1T-PtS2 (P-3m1), sheet, 3 layers / DFT-LDA / calculated bandgap 0.58 eV [experiment: PtS2 (1T layered, P-3m1): band gap 1.03 eV (few layers, film, 3.8 nm, 77 K, STS)]
Fe2CoRh (Fm-3m) / DFT-LDA / calculated bandgap 0.00 eV